DFT results

Hf2CoP [Amm2, #38] by r²SCAN => mean atomic volume 16 Å^3/atom
ScPt2Sn [P4/mmm] by HISS+SOC => mean atomic volume 18 Å^3/atom; vs experiment: ScPt2Sn (Fm-3m): volume = 17.28 Å³/atom (diffraction)
2H-SiC [P63mc] by r2SCAN+D4 => mean atomic volume 10 Å^3/atom; vs experiment: volume = 10.34 Å³/atom (diffraction)
HfSn2Se6 [C2/m, #12] by vdW-DF-cx => mean atomic volume 25 Å^3/atom
MgLaCuAu [R3m] by N12 => mean atomic volume 22 Å^3/atom
Li3Pb [Fm-3m, #225], pressurized to 3 GPa by r2SCAN+D3(BJ) => mean atomic volume 16 Å^3/atom; vs experiment: Li3Pb (Fm-3m) at ambient pressure: volume = 18.69 Å³/atom (diffraction)
MgPb2SnS4 [P2/m, #10] by PET-OMat-S (machine-learned potential) => mean atomic volume 24 Å^3/atom
Ir6Zn3Al2Ga [Immm, #71] by HSE => mean atomic volume 13 Å^3/atom
lead diselenide [P42/mnm, #136] by HSE => mean atomic volume 31 Å^3/atom
Sc6InAlN8 [R3m, #160] by r²SCAN => mean atomic volume 11 Å^3/atom
BeCd2ZnTe4 [R3m, #160] by PET-OMAD-S (machine-learned potential) => mean atomic volume 30 Å^3/atom
PbHg4Se2Te3 [R3m, #160] by MACE-MPA-0 (machine-learned potential) => mean atomic volume 37 Å^3/atom
PbGe4SeTe4 [I4/mmm, #139] by r²SCAN => mean atomic volume 27 Å^3/atom
MoOBr2I2 [C2/m, #12], +0.75% (001) biaxial strain by r2SCAN+rVV10 => mean atomic volume 28 Å^3/atom
Rb2ZrCl2Br4 [C2/m, #12], uniaxially strained by -2% along [010] by r²SCAN => mean atomic volume 32 Å^3/atom
LiScSn2O6 [R3], -2.4% uniaxial strain along [0001] by rigid-ion Morse (force field) => mean atomic volume 11 Å^3/atom
MnHfO3 [R-3, #148] by HSE => mean atomic volume 12 Å^3/atom
Al2NP [Pmc21], -3% uniaxial strain along [010] by WC => mean atomic volume 15 Å^3/atom
Cs2LiAlCl6 [Fm-3m, #225], +2.25% (111) biaxial strain by GGA-PBEsol => mean atomic volume 26 Å^3/atom
InGaAl2P2Sb2 [P2, #3], -1.2% (001) biaxial strain by r²SCAN => mean atomic volume 26 Å^3/atom
NiO [P42/mmc] by AM05 => mean atomic volume 10 Å^3/atom; vs experiment: NiO (Fm-3m): volume = 9.08 Å³/atom (diffraction)
LiScAlBiO6 [R3, #146] by r²SCAN => mean atomic volume 11 Å^3/atom
YLi5F8 [I-4m2, #119] by optB88-vdW => mean atomic volume 10 Å^3/atom
Fr2MoAgBr6 [Fm-3m, #225] by optPBE-vdW => mean atomic volume 34 Å^3/atom
Au4CuSn3 [Pmm2, #25] by optPBE-vdW => mean atomic volume 23 Å^3/atom
Ag3CuCl4 [I-42m, #121], +1.2% (100) biaxial strain by HSE => mean atomic volume 26 Å^3/atom
CoPdNi2 [R3m, #160] by GGA-PBEsol => mean atomic volume 12 Å^3/atom
HfTiNb8 [Cmmm, #65] by PET-MAD-S 1.6 (machine-learned potential) => mean atomic volume 18 Å^3/atom
HfRh2Zn [P4/mmm] by r2SCAN+SOC => mean atomic volume 15 Å^3/atom
Ag4Zn2Ge [Cmmm, #65] by PET-OMat-S (machine-learned potential) => mean atomic volume 18 Å^3/atom
Nb2WAl3 [R-3m, #166] by HSE => mean atomic volume 16 Å^3/atom
Sr2Ir2AlSi [P4mm, #99], -3% (001) biaxial strain by GGA-PBEsol => mean atomic volume 22 Å^3/atom